r²SCAN gives La2BiS (R-3m) a lattice parameter along the a axis of 4.442 angstrom, a unit cell dimension c of 21.72 angstrom, a calculated density of 6.961 g/cm3, an average nearest-neighbour interatomic distance of 3.089 angstrom and a shortest interatomic distance of 3.035 angstrom.

GGA-PBEsol predicts that the Au_Pt defect in Fe2PtPd (P2/m) (substitution level 1/8) has a lattice parameter along the a axis of 5.361 angstrom, a cell length b of 2.680 angstrom, a unit cell dimension c of 7.908 angstrom, an average distance from the dopant site to its 12 nearest neighbors of 2.682 angstrom and a ΔV_atom/V_atom of 0.401 %.

r²SCAN predicts that the Sn_Nb defect in BiNbO4 (C2/c) (substitution level 1/4) has a lattice parameter along the a axis of 7.165 angstrom, a cell length b of 11.23 angstrom, a unit cell dimension c of 5.117 angstrom, an average distance from the dopant site to its 4 nearest neighbors of 2.027 angstrom and a ΔV_atom/V_atom of -0.307 %.

GGA-PBEsol predicts that NdRu2Si2 (I4/mmm) has a lattice parameter along the a axis of 4.165 angstrom and a unit cell dimension c of 9.621 angstrom. Measurements on NdRu2Si2 (I4/mmm) find a = 4.189, c = 9.754 Å (diffraction).

r²SCAN gives SrIrIn2Ga2 (Pmma) a lattice parameter along the a axis of 8.340 angstrom, a cell length b of 4.256 angstrom and a unit cell dimension c of 7.328 angstrom.

HSE predicts that Au2MgGeS3Se (Cm) has a lattice parameter along the a axis of 8.032 angstrom, a cell length b of 7.919 angstrom, a unit cell dimension c of 7.043 angstrom, a calculated density of 5.967 g/cm3, an average nearest-neighbour interatomic distance of 2.310 angstrom and an average nearest-neighbor distance around Ge (CN = 4) of 2.274 angstrom.

r²SCAN gives the Mo_Al defect in Zr3AlC2 MAX phase (substitution level 1/6) a lattice parameter along the a axis of 3.322 angstrom, a unit cell dimension c of 19.83 angstrom, an average distance from the dopant site to its 12 nearest neighbors of 3.150 angstrom and a ΔV_atom/V_atom of -1.308 %.

r²SCAN predicts that Ag3O2 (R-3m) has a lattice parameter along the a axis of 6.508 angstrom, a unit cell dimension c of 6.764 angstrom, a calculated density of 7.140 g/cm3, an average nearest-neighbour interatomic distance of 2.025 angstrom and an average nearest-neighbor distance around Ag (CN = 2) of 2.025 angstrom.

GGA-PBEsol gives IrAu5 (P-1) (remark: doubtful: the k-mesh, or the interpolation on it, may be too coarse) a lattice parameter along the a axis of 2.801 angstrom.

r²SCAN predicts that the Hf_V defect in cubic ZrV2O7 (Pa-3) (substitution level 1/8) has a lattice parameter along the a axis of 8.975 angstrom, an average distance from the dopant site to its 4 nearest neighbors of 1.927 angstrom and a ΔV_atom/V_atom of 2.066 %.

GGA-PBEsol gives Mn3Co7 (P4/mmm) (remark: not the ground state; doubtful) a lattice parameter along the a axis of 2.424 angstrom, a unit cell dimension c of 17.33 angstrom, a calculated density of 9.412 g/cm3, an average nearest-neighbour interatomic distance of 2.421 angstrom and a shortest interatomic distance of 2.417 angstrom.

GGA-PBEsol predicts that a thin (001)-oriented layer of LaIrGe (with a thickness of about 10 Å, orientation given in the ordered crystal's own axes) has a lattice parameter along the a axis of 6.458 angstrom, a cell length b of 6.458 angstrom, an average nearest-neighbour interatomic distance of 2.543 angstrom and a vertical height h between the lowest and highest atoms of 8.322 angstrom.

r²SCAN gives Mo substituting for Nb in Rb2NbSeCl5 (I4mm) (1 in 4) a lattice parameter along the a axis of 7.181 angstrom, a unit cell dimension c of 10.12 angstrom, an average distance from the dopant site to its 6 nearest neighbors of 2.410 angstrom and a ΔV_atom/V_atom of -0.776 %.

r²SCAN predicts that the Zn_Al defect (site 4 of 5) in Ti4CuAl5 (P3m1) (substitution level 1/20) has a lattice parameter along the a axis of 2.872 angstrom, a unit cell dimension c of 22.30 angstrom, an average distance from the dopant site to its 12 nearest neighbors of 2.791 angstrom and a ΔV_atom/V_atom of -0.126 %.

GGA-PBEsol predicts that MnAl2Ge (Cmcm) has a lattice parameter along the a axis of 3.817 angstrom, a cell length b of 7.643 angstrom, a unit cell dimension c of 7.871 angstrom, a calculated density of 5.251 g/cm3, an average nearest-neighbour interatomic distance of 2.476 angstrom and a shortest interatomic distance of 2.385 angstrom.

GGA-PBEsol predicts that CoAuIn (P3m1) has a lattice parameter along the a axis of 4.434 angstrom, a unit cell dimension c of 5.563 angstrom, a calculated density of 13.00 g/cm3, an average nearest-neighbour interatomic distance of 2.666 angstrom and a shortest interatomic distance of 2.645 angstrom.

r²SCAN predicts that the Ge_C defect (next to 6 Ti) in Ti3TaC2 (R-3m) (substitution level 1/8) has a lattice parameter along the a axis of 6.303 angstrom, a unit cell dimension c of 14.55 angstrom, an average distance from the dopant site to its 6 nearest neighbors of 2.370 angstrom and a ΔV_atom/V_atom of 4.009 %.

GGA-PBEsol gives Se substituting for S (6-fold site) in RaCrS2 (P4/nmm) (1 in 16) a lattice parameter along the a axis of 4.605 angstrom, a unit cell dimension c of 9.130 angstrom, a mean separation between the doped site and its nearest neighbour (NN) of 2.487 angstrom and a ΔV_atom/V_atom of 0.728 %.

r²SCAN gives RuIr3 (Pm-3m) a lattice parameter along the a axis of 3.827 angstrom.

r²SCAN predicts that Nb (P6_3/mmc) has a lattice parameter along the a axis of 5.478 angstrom and a unit cell dimension c of 8.645 angstrom.

r²SCAN gives NbMnRh6 (P4/mmm) a lattice parameter along the a axis of 5.432 angstrom and a unit cell dimension c of 3.834 angstrom.

r²SCAN gives Cs2CaCd2S4 (C2/m) a lattice parameter along the a axis of 16.05 angstrom, a cell length b of 4.238 angstrom and a unit cell dimension c of 8.144 angstrom.

r²SCAN predicts that the Al_Sb defect in RhGaSb (F-43m) (substitution level 1/8) has a lattice parameter along the a axis of 6.097 angstrom, an average distance from the dopant site to its 4 nearest neighbors of 2.592 angstrom and a ΔV_atom/V_atom of -1.382 %.

r²SCAN predicts that the Sb_Si defect (12-fold site) in C49 TiSi2 (substitution level 1/36) has a lattice parameter along the a axis of 3.542 angstrom, a cell length b of 13.61 angstrom, a unit cell dimension c of 3.580 angstrom, an average distance from the dopant site to its 12 nearest neighbors of 2.859 angstrom and a ΔV_atom/V_atom of 1.558 %.